Crystal  Symmetry  Functional  Volume per atom [Å³ per atom]  measured
CoBe2Al3  C2/m  r2SCAN meta-GGA  12  -
Li3Sr3Si2P2  R3m, No. 160  r2SCAN meta-GGA  22  -
Lu2AsTe  R-3m  DFT (PBE)  25  -
calcite-type indium(III) borate  R-3c, No. 167  r2SCAN meta-GGA  10  volume = 10.36 Å³/atom (296 K, diffraction)
RaPaF7  P2_1/m, No. 11  r2SCAN meta-GGA  16  -
Tl3NbSe4  I-43m, No. 217  r²SCAN+rVV10  30  -
LaRu2P  Cmcm, No. 63  r2SCAN meta-GGA  18  -
MgZn  Pm-3m  r2SCAN meta-GGA  17  -